Calculated properties

With HISS, we obtain for NiAs-type NbS in P63/mmc (-1.5% biaxial strain in the (10-10) plane) a volume of 15 Å³/atom. In the lab, unstrained NbS (P63/mmc) shows a volume of 15.42 Å³/atom (diffraction).

With DFT (PBEsol), we obtain for CdSc2Ag in P4/mmm (in the CdY2Ag lattice) a lowest optical phonon at the zone centre (negative if imaginary) of 57.36 cm⁻¹.

With DFT (PBEsol), we obtain for W2Ru3PtNi2 in Fmmm a longitudinal speed of sound in a polycrystal of 5.797 km/s, a transverse speed of sound in a polycrystal of 3.138 km/s and an elastic Debye temperature of 439.5 K.

With PET-MAD-S 1.6+D3(BJ) (machine-learned potential), we obtain for Hf4ZrS6Se4 in P3m1 a shear modulus (Hill average) of 22.89 GPa, a Young's modulus (Hill average) of 56.61 GPa, an elastic constant C11 of 130.2 GPa, an elastic constant C12 of 25.27 GPa, an elastic constant C13 of 9.46 GPa and an elastic constant C33 of 36.56 GPa.

With r2SCAN+SOC, we obtain for LaYPtPd in Amm2 a density of states within about 0.2 eV of the Fermi level of 0.658 states/eV per atom and a mean Fermi velocity of 4.533 10⁵ m/s.

With DFT (r2SCAN), we obtain for B2PAs in P-4m2 a lattice constant a of 3.292 Å, a lattice constant c of 4.662 Å, a density of 4.191 g/cm³, a mean distance to the nearest neighbour of 2.000 Å, a shortest distance from B to its first shell of neighbours of 1.983 Å and a longest distance from B to its first shell of neighbours of 2.052 Å.

With MACE-MPA-0 (machine-learned potential), we obtain for Ir4Ni2AlIn5 in I4/mmm an elastic constant C44 of 70.78 GPa, a Poisson's ratio (Hill average) of 0.369, a longitudinal speed of sound in a polycrystal of 4.233 km/s, a transverse speed of sound in a polycrystal of 1.930 km/s and an elastic Debye temperature of 256.7 K.

With DFT (PBEsol), we obtain for AgInTe2 in R-3m (in the AgBiTe2 lattice) (remark: doubtful) a density of states within about 0.2 eV of the Fermi level of 0.555 states/eV per atom.

Calculations on A15 Nb3Pt in Pm-3n with DFT (PBEsol) yield a density of states within about 0.2 eV of the Fermi level of 1.266 states/eV per atom, a shear modulus (Hill average) of 89.26 GPa, a Young's modulus (Hill average) of 236.5 GPa, an elastic constant C11 of 410.4 GPa, an elastic constant C12 of 131.8 GPa and an elastic constant C44 of 65.74 GPa.

With DFT (LDA), we obtain for ZrNbFe2 in P4/mmm a density of states within about 0.2 eV of the Fermi level of 0.845 states/eV per atom, a mean Fermi velocity of 2.912 10⁵ m/s, a spin polarisation near the Fermi level of 57.75 % and a largest spin moment on one atom of 0.714 μB.

With DFT (PBEsol), we obtain for LaAuGa2 in R-3m a bulk modulus of 83 GPa.

Calculations on Cs2PdF3Cl in Amm2 with DFT (PBEsol) yield a static dielectric constant of 6.

Calculations on HfZrMoCu in P4mm with DFT (PBEsol) yield a volume of 17 Å³/atom.

With hybrid DFT (HSE06), we obtain for Ca2PF in Pmmn a calculated band gap of 1.9 eV.

Calculations on RuRhSn4 in I422 with DFT (r2SCAN) yield a highest zone-centre vibration of the computed cell of 230.7 cm⁻¹.

Calculations on Cd2SiTe4 in I-42m with r2SCAN+D4 yield a formation energy of -0.3 eV/atom.

Calculations on SrCd2N2 in P-3m1 with DFT (r2SCAN) yield a volume of 17 Å³/atom.

With DFT (r2SCAN), we obtain for Mg3PtAl3Si2 in P-62m a density of states within about 0.2 eV of the Fermi level of 0.222 states/eV per atom.

Calculations on Ge4S5O3 in P1 with DFT (LDA) (remark: doubtful) yield a hole mass (harmonic mean over directions) of 0.876 m_e.

With PET-MAD-S 1.6+D3(BJ) (machine-learned potential), we obtain for ZnHg4SSeTe3 in Cm (in the CdHg4SSeTe3 lattice) a lowest optical phonon at the zone centre (negative if imaginary) of 16.13 cm⁻¹.

Calculations on In3Sn in I4/mmm with DFT (r2SCAN) (remark: doubtful) yield a density of states within about 0.2 eV of the Fermi level of 0.415 states/eV per atom.

With DFT (PBEsol), we obtain for PdGaSn in F-43m a volume of 20 Å³/atom.

Calculations on Zr2Pt2Se7Te in P3m1 (+1.5% [1-100] uniaxial strain, lateral dimensions fixed) with rVV10 (remark: without LO-TO splitting) yield a highest zone-center phonon frequency of 237 cm-1.

Calculations on TlBiTe2 in R3m with DFT (LDA) yield a volume of 34 Å³/atom.